DFT results

[HSE06] CuAl2-type In2Cu (space group I4/mcm), +4.5% shear strain between [001] and [100]: theoretical band gap = 0.00 eV
[HSE06] AgInCu (space group P2_1/m, No. 11): theoretical band gap = 0.00 eV
[SCAN+rVV10] InIrTiMg (space group F-43m, No. 216): theoretical band gap = 1.01 eV
[HSE06] PdLaGe2Si (space group I4mm, No. 107), under biaxial strain of -2% in the (100) plane: theoretical band gap = 0.00 eV
[vdW-DF3-opt1] BiGa2Sr (space group P4/mmm, No. 123), with the lattice vectors of SrSn2Bi: theoretical band gap = 0.00 eV
[HSE06] WNbSe4 (space group Cm, No. 8), with the lattice vectors of NbWTe4: theoretical band gap = 0.00 eV
[HSEsol] Ga4AuAgCa6 (space group I4/mmm, No. 139): theoretical band gap = 0.00 eV
[HISS] V2InLuO8 (space group I-4m2, No. 119): theoretical band gap = 5.21 eV
[LDA] Ag2CuSr3As3 (space group R32, No. 155), under an applied pressure of 6 GPa: theoretical band gap = 0.00 eV
[rVV10] tetradymite-type Sb2SeTe2 (space group R-3m, No. 166), [1-100]–[0001] shear strain: +4.5%: theoretical band gap = 0.00 eV [expt.: unstrained Sb2SeTe2 (R-3m): band gap = 0.34 eV (296 K, optical transmission)]
[r²SCAN-L] Cd2AsCl (space group I-42d): theoretical band gap = 0.74 eV
[optB88-vdW] GaSb3Se4Te2 (space group R3m, No. 160), under biaxial strain of +1.6% in the (0001) plane: theoretical band gap = 0.00 eV
[HSE12s+SOC] BaAs3 (space group C2/m, No. 12), under biaxial strain of -0.8% in the (001) plane: theoretical band gap = 0.00 eV
[PBE0-1/3] Al4P2AsSb (space group Pmm2, No. 25): theoretical band gap = 2.23 eV
[HSE03] Zn2SrO3 (space group Immm, No. 71): theoretical band gap = 2.69 eV
[GLLB-SC] Zn2CdS3 (space group P3m1, No. 156), under biaxial strain of +1.6% in the (11-20) plane: theoretical band gap = 2.64 eV
[PBEsol] HgMgS2 (space group P3m1, No. 156): theoretical band gap = 0.74 eV
[r²SCAN] Rh3TiSc2 (space group P4/mmm, No. 123): theoretical band gap = 0.00 eV
[PBEsol] GaLaF6 (space group R-3, No. 148), with the lattice vectors of LaRhF6: theoretical band gap = 6.70 eV
[r²SCAN0] ZnCdSe2 (space group P-4m2, No. 115), under biaxial strain of +1% in the (001) plane: theoretical band gap = 2.76 eV [expt.: unstrained ZnCdSe2 (alloy, F-43m): band gap = 2.1 eV (experimental value quoted from Adachi's 2009 compilation)]
[PBEsol] CaRhSiN (space group P4/nmm): theoretical band gap = 0.00 eV
[r²SCAN0] caesium hexafluoroosmate(V) (space group R-3, No. 148), +3% uniaxial deformation along [1-100]: theoretical band gap = 5.02 eV
[AM05] AlScYN3 (space group P3m1, No. 156): theoretical band gap = 0.21 eV
[DD-r²SCANH] AlInSrSe4 (space group P4/nbm, No. 125): theoretical band gap = 3.04 eV
[LDA (VWN)] CdI2-type zirconium(IV) telluride, +3% uniaxial deformation along [1-100]: theoretical band gap = 0.00 eV
[SCAN] fcc Ca (space group Fm-3m), +3% uniaxial strain along [111], other dimensions held: theoretical band gap = 0.00 eV [expt.: unstrained Ca (Fm-3m): band gap = 0 eV (a metal, no gap)]
[sX-LDA] CuZr2Hf (space group P4/mmm, No. 123), under biaxial strain of +0.8% in the (001) plane: theoretical band gap = 0.00 eV
[HSE06] Sn4Pb2Se5Te (space group P3m1, No. 156): theoretical band gap = 0.40 eV
[r²SCAN] Sr2ZnCd3Sn2Si2 (space group C2): theoretical band gap = 0.00 eV
[HSE06] V2CdMgO7 (space group C2, No. 5): theoretical band gap = 4.24 eV
[HISS] CuPdLa2Ge2 (space group P-6m2, No. 187), +2.4% uniaxial deformation along [1-100]: theoretical band gap = 0.00 eV
[HSE06] GaLuSe2 (space group Pm, No. 6): theoretical band gap = 0.62 eV